indium aluminum oxide InAlO3 in R3c, rhombohedral, (11-20) facet, 5.2 Å thick; PBE (remark: doubtful: it includes the strain energy of another functional's geometry); surface energy σ 1.14 J/m^2
Cd2SSe in P3m1, trigonal, (11-20) facet, 10.5 Å thick; PBEsol; mean nearest-neighbour distance 2.519 Å; extent of the slab's atomic coordinates along the surface normal 8.989 Å; minimum distance between any two atoms 2.441 Å
cubic Laves phase YIr2, neutral V(Y) defect, 24 atoms/cell; PBEsol; mean outward relaxation of the nearest neighbours around the defect -0.043 Å; greatest distance moved by any host atom 0.323 Å
cobalt manganese phosphide CoMnP2 in Pmn21, orthorhombic; PBEsol; atomic volume 11.0 Å³/atom
platinum palladium silicide PtPdSi2 in Pmc21, orthorhombic, (010) facet, 6.0 Å thick; PBEsol; average DOS within approximately ±0.2 eV of the Fermi level 0.515 states/eV per atom
YInAl2O6 in R32; LAK; conduction-band effective mass 0.38 m_0
ferroelectric orthorhombic ZrO2, (100) facet, 8.0 Å thick; PBE (remark: doubtful: the cells may differ in a second way, such as a distortion that only some of them made, so their differences needn't come from the stated change); surface energy σ 1.07 J/m^2 [observed: ZrO2 (phase not stated): mean surface energy = 0.6 J/m²]
SnGeSTe in R3m, (11-20) surface, 6.2 Å film; PBE; ionization energy 4.42 eV
Ti3CN2 in P-3m1, trigonal; PBEsol (remark: without LO-TO splitting); highest optical phonon frequency at Γ 661 cm^-1
FePtNi2 intermetallic in Pmmm, orthorhombic, (110) facet, 6.3 Å thick; PBEsol; average DOS within approximately ±0.2 eV of the Fermi level 1.025 states/eV per atom; spin polarization near the Fermi level -73.03 %; maximum atom-resolved spin moment 2.997 Bohr magnetons
gallium aluminum phosphide GaAlP2 in R3m, rhombohedral, (11-20) facet, 3.9 Å thick; r²SCAN (remark: doubtful: it includes the strain energy of another functional's geometry); surface energy σ 0.76 J/m^2
NbSiC2 in R3m, rhombohedral; PBEsol (remark: without LO-TO splitting); highest optical phonon frequency at Γ 706 cm^-1
Ti3GaAl2, (001) film, about 14 Å thick ({101} on the underlying tetragonal axes), with Sn for the outermost Al; PBE; average DOS within approximately ±0.2 eV of the Fermi level 0.875 states/eV per atom
calcium phosphide Ca2P in R-3m, rhombohedral, (11-20) facet, 18.7 Å thick; PBE; mean nearest-neighbour distance 2.797 Å; extent of the slab's atomic coordinates along the surface normal 16.94 Å; minimum distance between any two atoms 2.694 Å
NbMo3O8, sheet; PBEsol; electron work function 7.26 eV
AuAg3 intermetallic in P63/mmc, hexagonal, (0001) facet, 7.2 Å thick; PW91 (remark: doubtful); average DOS within approximately ±0.2 eV of the Fermi level 0.447 states/eV per atom
InGaSeTe in Cm, monoclinic; PBE+D3(BJ); mean interlayer distance 8.531 Å
aluminum indium scandium oxide AlInSc2O6 in Cm, monoclinic; PBEsol; E_form -2.91 eV/atom
AuCd-type MoIr, (001) facet, 9.6 Å thick; PBEsol; electron work function 5.16 eV
Cd6SSe3Te2 in P3m1, trigonal, Br(Te) defect (site 2 of 2), site fraction 1/6; SevenNet-l3i5 (machine-learned potential); energy of substitution -0.62 eV
CuPt-ordered InGaAs2 in R3m, (11-20) surface, 8.4 Å film; PBE; surface energy σ 0.44 J/m^2
ZrTiSe2Te2, neutral V(Se) defect (next to 1 Ti and 2 Zr) in a sheet, 36 atoms/cell; r²SCAN (remark: doubtful); electron work function 4.98 eV
cubic Na3SbSe4, (001) facet, 7.4 Å thick; r2SCAN+D4; electron affinity χ 4.26 eV
BaCdAsF in P4/nmm, (100) surface, 8.8 Å film; PBEsol; surface energy σ 0.66 J/m^2
strontium zirconium tin oxide Sr2ZrSnO6 in I4/m, tetragonal, N(O) defect (6-fold site), 8.33% N doping; HSEsol (remark: doubtful: the cell's symmetry or starting geometry may have kept it from a lower structure); computed electronic gap between occupied and empty levels 0.000 eV
cobalt nickel silicide CoNiSi4 in R-3m, rhombohedral, As(Si) defect (10-fold site), 6.25% As doping; LDA; average DOS within approximately ±0.4 eV of the Fermi level 0.206 states/eV per atom
PtBiTe in P213, Br substituting for Te, 1 in 8; SevenNet-l3i5 (machine-learned potential); energy of substitution 0.52 eV
WHfS2Se2 in P3m1, trigonal; LDA; average DOS within approximately ±0.4 eV of the Fermi level 0.194 states/eV per atom
InGa3N4 in P3m1; SCAN; computed E_gap 0.98 eV [observed: InGa3N4 (alloy, P63mc): band gap = 2.55 eV (film, 105 nm, 295 K, optical transmission)]
KAg2AsO4 in I-42m, tetragonal; r2SCAN+D4; computed direct gap E_g,dir 1.540 eV
RuCuAl in F-43m, (110) surface, 6.0 Å film; r²SCAN; surface energy σ 1.63 J/m^2
TiNb2CN2 in P-3m1, trigonal, Pb(Ti) defect, site fraction 1/4; vdW-DF-cx; average DOS within approximately ±0.4 eV of the Fermi level 0.398 states/eV per atom